DFT results

With PET-MAD-S 1.6 (machine-learned potential), we obtain for LaCuGa2Al4 intermetallic (P4/mmm) an elastic constant C44 of 54.40 GPa, a VRH Poisson's ratio of 0.249, a longitudinal wave speed cL in a polycrystal of 5.377 km s⁻¹, an aggregate shear-wave velocity VS of 3.108 km s⁻¹ and an elastic Debye temperature θD of 389.5 K. Experiment gives AgIn5Se8 (P-42m) a band gap of 1.1 eV (polycrystal, UV-vis absorption edge). Calculations on AgIn5Se8 (P-42m) with M05-2X yield a calculated VBM–CBM gap of 3.62 eV. With r2SCAN, we obtain for Mn3HgS3Te (Pmm2) (lattice parameters set to Mg3HgS3Te values) a magnetic moment of 1.88 Bohr magnetons per atom. With r²SCAN+D3(BJ), we obtain for AlTe (aluminum monotelluride) (F-43m) a heat of formation of 0.15 eV atom⁻¹. Calculations on TaW5 intermetallic (Cmmm) with AM05 yield a mean density of states in a window of roughly ±0.2 eV centred on EF of 0.371 states/eV per atom. Calculations on 2H-ScCuO2 (P63/mmc) (uniaxially strained by +2% along [0001]) with r2SCAN yield an energy relative to the unstrained structure of 4.993 meV/atom and a uniaxial stress σ (positive in tension) of 6.341 GPa. Calculations on Pt3Cu intermetallic (P4/mmm) with r2SCAN yield a room-temperature resistivity of 12.3 uOhm cm. With r2SCAN, we obtain for CmNi2 (Fd-3m) (remark: not the ground state) a mean density of states in a window of roughly ±0.2 eV centred on EF of 0.423 states/eV per atom, a spin polarization near the Fermi level of -2.22 %, a modulus of rigidity (Hill average) of 46.73 GPa, an E_Hill of 125.0 GPa, an elastic constant C11 of 177.9 GPa and an elastic constant C12 of 103.9 GPa. With r2SCAN, we obtain for BaB2PbO6 (R-3) (biaxially strained by +3% in the (10-10) plane, cell otherwise fixed) a static relative permittivity of 13.2. With HSE06, we obtain for Hf2Si (dihafnium silicide) (I4/mcm) (uniaxially strained by +2% along [110]) a mean density of states in a window of roughly ±0.2 eV centred on EF of 0.334 states/eV per atom, an energy relative to the unstrained structure of 5.469 meV/atom and a uniaxial stress σ (positive in tension) of 4.644 GPa. With PET-MAD-S 1.6+D3(BJ) (machine-learned potential), we obtain for AlAsSiSe (P3m1) (+1% uniaxial strain along [11-20]) a lowest optical phonon frequency at Γ (imaginary shown as negative) of 71.02 cm^-1. Calculations on InSiTe3 (P-31m) with LDA (VWN) yield a calculated smallest valence-to-conduction band gap at the same k-point of 0.612 eV. With HSE06, we obtain for Ga6P2As3Sb (P-4m2) (+1% equibiaxial strain in (001)) a calculated smallest valence-to-conduction band gap at the same k-point of 1.198 eV, an energy relative to the unstrained structure of 1.753 meV/atom and a ⟨σ∥⟩ (tension positive) of 1.210 GPa. Experimentally, Ag3PS4 (Pmn21) has a band gap of 2.43 eV (powder, diffuse reflectance). Calculations on Ag3PS4 (silver thiophosphate) (Pmn21) with PBEsol+D3(BJ) yield a calculated smallest valence-to-conduction band gap at the same k-point of 0.951 eV. Calculations on Ni3InSn2 intermetallic (P6/mmm) with r2SCAN yield a mean density of states in a window of roughly ±0.2 eV centred on EF of 0.366 states/eV per atom. With LDA, we obtain for Si5CGe4 (I-4m2) (remark: without LO-TO splitting) a maximum zone-center phonon frequency (no LO-TO splitting) of 549 cm^-1. With PBEsol, we obtain for WCo2Ni intermetallic (P4/mmm) (remark: without LO-TO splitting) a maximum zone-center phonon frequency (no LO-TO splitting) of 258 cm^-1. Calculations on Sr3CaSO3 (Amm2) with AM05 (remark: doubtful) yield an electron band mass of 0.47 m0. Calculations on Cd3HgSSe3 (Pm) with r²SCAN+rVV10 yield a formation energy referenced to the Pm phases of Cd4SSe3 and Hg4SSe3 of 7.481 meV/atom. Calculations on marcasite FeTe2 (Pnnm) (at 1.5 GPa) with r2SCAN yield a modulus of rigidity (Hill average) of 83.31 GPa, an E_Hill of 197.7 GPa, a VRH Poisson's ratio of 0.187, a longitudinal wave speed cL in a polycrystal of 5.115 km s⁻¹ and an aggregate shear-wave velocity VS of 3.175 km s⁻¹. With PBEsol, we obtain for the lead silicide Pb5Si3 (P-43m) a heat of formation of 0.46 eV atom⁻¹. Calculations on SrPt3Tl2 intermetallic (P6/mmm) with HSE06 (remark: without LO-TO splitting) yield a maximum zone-center phonon frequency (no LO-TO splitting) of 173 cm^-1. With HSE06, we obtain for LiSeSbS (Pm) an atomic volume of 23.6 Å³/atom. Calculations on SbNbO4 (I41/a) with r²SCAN+D3(BJ)-ATM yield a heat of formation of -2.16 eV atom⁻¹. With B3LYP, we obtain for the cesium potassium hydride CsKH2 (R3m) (lattice parameters set to CsRbH2 values) a calculated VBM–CBM gap of 4.10 eV. With PET-OMat-S (machine-learned potential), we obtain for RhCu7 (Fm-3m) a heat of formation of 0.00 eV atom⁻¹. In the lab, unstrained ScTe (NiAs type, P63/mmc) shows a = 4.12, c = 6.748 Å. In the lab, unstrained ScTe (hexagonal, P63/mmc) shows a density of 5.65 g/cm³ (298 K). With r2SCAN, we obtain for NiAs-type scandium monotelluride (uniaxially strained by +1% along [1-100]) a lattice parameter c of 6.887 angstrom, a mass density of 5.561 g cm⁻³, a mean nearest-neighbour (NN) spacing of 2.952 angstrom, a shortest Sc nearest-neighbour distance of 2.952 angstrom, a longest Sc–neighbour distance in the first coordination sphere of 2.958 angstrom and an avg. transverse strain εT of -0.271 %. Calculations on the rubidium potassium sodium fluoride Rb2KNa3F6 (C2) with LDA yield an atomic volume of 15.9 Å³/atom. Calculations on the magnesium aluminum gallium oxide Mg2AlGa3O8 (R-3m) with HSE06 yield a mass density of 4.840 g cm⁻³, a mean nearest-neighbour (NN) spacing of 1.947 angstrom, a cell parameter a of 5.867 angstrom, a lattice parameter c of 14.25 angstrom, a mean interatomic distance between aluminum and its 6 nearest neighbouring atoms of 1.932 angstrom and a mean interatomic distance between gallium and its 6 nearest neighbouring atoms of 1.989 angstrom. Calculations on HfNb intermetallic (P21/m) with LDA yield a mean density of states in a window of roughly ±0.2 eV centred on EF of 1.386 states/eV per atom and an average band velocity magnitude at EF of 2.855 10⁵ m/s. With PBEsol, we obtain for BaSr4N2O2 (C2/m) (remark: without LO-TO splitting) a maximum zone-center phonon frequency (no LO-TO splitting) of 439 cm^-1. With SevenNet-l3i5 (machine-learned potential), we obtain for ScHfIr2 intermetallic (P4/mmm) a heat of formation of -1.02 eV atom⁻¹.